- β-cesium chloride: LDA mean atomic volume 38.0 Å³ per atom; vs expt.: volume 43.24 Å³/atom (diffraction)
- cubic Cs2CuF6 (Fm-3m), biaxial ε∥ = -4.5%, (001) plane: PET-OMat-S (machine-learned potential) mean atomic volume 20.3 Å³ per atom; vs expt.: unstrained Cs2CuF6 (Fm-3m): volume 19.41 Å³/atom (diffraction)
- hexagonal AlB2N2P (P-6m2), P = 2 GPa: PET-OMat-S+D3(BJ) (machine-learned potential) mean atomic volume 12.3 Å³ per atom
- cubic Laves phase YCo2 (Fd-3m): PBE mean atomic volume 15.4 Å³ per atom; vs expt.: volume 15.65 Å³/atom (diffraction)
- hexagonal ordered MoS1.5Te0.5 (P-6m2), P3m1 ordering, 15% unlike pairs: PBE+D3(BJ) mean atomic volume 18.8 Å³ per atom
- theta-Al2O3 (C2/m), +0.5% biaxial strain in the (001) plane: rigid-ion Morse (force field) mean atomic volume 9.0 Å³ per atom; vs expt.: unstrained Al2O3 (C2/m): volume 9.37 Å³/atom (diffraction)
- orthorhombic Co3NiSi8 (Cmmm), uniaxially strained by -1% along [010]: r2SCAN mean atomic volume 12.5 Å³ per atom
- trigonal ordered Sn0.375Si0.125Ge0.5 (P3m1): GFN1-xTB (tight binding) mean atomic volume 27.0 Å³ per atom
- ScIn2GaO6 (R3), -3% biaxial strain in the (10-10) plane: SevenNet-l3i5 (machine-learned potential) mean atomic volume 11.7 Å³ per atom
- orthorhombic ordered Ge0.125Si0.875 (Amm2), P = 4.5 GPa: LDA mean atomic volume 19.0 Å³ per atom
- orthorhombic MoNiCuAl (Pmmm): PET-OMAD-S (machine-learned potential) mean atomic volume 12.8 Å³ per atom
- HfZr2TiO8 (P2): PBEsol mean atomic volume 13.4 Å³ per atom
- trigonal tellurium, uniaxially strained by -1% along [1-100]: r²SCAN+D4 mean atomic volume 34.4 Å³ per atom; vs expt.: unstrained Te (P3221): volume 33.77 Å³/atom (diffraction)
- rhombohedral In5Al2Sb7 (R3m): PBEsol mean atomic volume 33.1 Å³ per atom
- Zn3InAlO6 (R3m), -2.4% uniaxial strain along [1-100]: r2SCAN mean atomic volume 11.4 Å³ per atom
- hexagonal Pt2Si (diplatinum silicide) (P-62m), uniaxially strained by +3.6% along [0001]: PET-OMat-S (machine-learned potential) mean atomic volume 15.1 Å³ per atom; vs expt.: unstrained Pt2Si (I4/mmm): volume 15.49 Å³/atom (diffraction)
- rhombohedral HfNbO4 (R-3m): PBEsol mean atomic volume 10.3 Å³ per atom
- monoclinic In5ScN6 (Cm): PET-MAD-S 1.6 (machine-learned potential) mean atomic volume 15.4 Å³ per atom
- monoclinic Ta2O5 (tantalum pentoxide) (Cm): PBE mean atomic volume 13.2 Å³ per atom; vs expt.: Ta2O5 (Pmmm): volume 12.73 Å³/atom (diffraction)
- rhombohedral CdSnSb2 (R3m), uniaxially strained by +0.75% along [1-100]: PBEsol mean atomic volume 34.4 Å³ per atom
- monoclinic Ga6NSb5 (Cm): PBE+D3 mean atomic volume 26.1 Å³ per atom
- hexagonal ordered Ta0.25Nb0.75N (P-6m2): PBEsol mean atomic volume 10.6 Å³ per atom
- hexagonal Mn3Sn (P63/mmc), biaxial ε∥ = +0.5%, (0001) plane: MACE-MPA-0 (machine-learned potential) mean atomic volume 14.0 Å³ per atom
- rhombohedral InSc3O6 (R3): PBE mean atomic volume 12.3 Å³ per atom
- orthorhombic CdZnSn2Sb4 (Aem2): PBE mean atomic volume 34.5 Å³ per atom
- BiCuSeO (P4/nmm), -2% biaxial strain in the (110) plane: PBEsol mean atomic volume 16.5 Å³ per atom
- TiMn6P4 (P-6m2): PBE mean atomic volume 11.9 Å³ per atom
- trigonal Ga5BAs6 (P3m1), biaxial ε∥ = +1.5%, (10-10) plane: GFN1-xTB (tight binding) mean atomic volume 22.6 Å³ per atom
- cubic perovskite lead titanate: PBEsol mean atomic volume 12.1 Å³ per atom; vs expt.: PbTiO3 (P4mm): volume 12.67 Å³/atom (158 K, diffraction)
- tetragonal Cs2AgBiBr6 (cesium silver bismuth bromide) (P4/mmm), P4/mmm ordering, 33% unlike pairs: SevenNet-0+D3(BJ) (machine-learned potential) mean atomic volume 37.0 Å³ per atom
- orthorhombic IrCuAl2 (Cmme), biaxial ε∥ = +2.4%, (010) plane: PBEsol mean atomic volume 13.7 Å³ per atom
- cubic LiAg2Ge (Fm-3m): PET-OMat-S (machine-learned potential) mean atomic volume 16.7 Å³ per atom; vs expt.: volume 15.82 Å³/atom (diffraction)